D022 TiAl3
functional: LDA+SOC
remark: doubtful: it includes the strain energy of another functional's geometry
formation energy: -0.41 eV/atom
experiment: formation enthalpy -34 kcal/mol

HfGeO4 [I41/a, no. 88]
functional: PBE
density: 8.175 g/cm³
mean distance to the nearest neighbour: 1.862 Å
lattice constant a: 4.910 Å
experiment: a = 4.849 Å (scheelite, X-ray diffraction)

Sn2PtSe6 [P-3m1], +2.4% uniaxial strain along [11-20]
functional: PBE+D3(BJ)
mean transverse strain: -1.049 %

PdSi [F-43m, no. 216]
functional: PBE
volume: 20.3 Å³/atom
experiment: PdSi (Pnma): volume 14.51 Å³/atom (diffraction)

NiCu [P-6m2, no. 187]
functional: SCAN
remark: doubtful
density of states within about 0.2 eV of the Fermi level: 0.780 states/eV per atom

trigonal BaSi2 [P-3m1, no. 164], +3% shear strain between [11-20] and [0001]
functional: MACE-MPA-0 (machine-learned potential)
energy relative to the unstrained cell: 3.189 meV/atom
shear stress: 1.329 GPa

PtGe2 [I4/mmm, no. 139]
functional: PBE
density of states within about 0.2 eV of the Fermi level: 0.566 states/eV per atom
mean Fermi velocity: 6.043 10⁵ m/s
energy relative to the Pnnm structure: 353.2 meV/atom

CuAu-ordered In0.5Ga0.5Sb, +2.4% uniaxial strain along [100], other dimensions held
functional: MACE-MPA-0 (machine-learned potential)
energy relative to the unstrained cell: 4.464 meV/atom
uniaxial stress, positive in tension: 1.778 GPa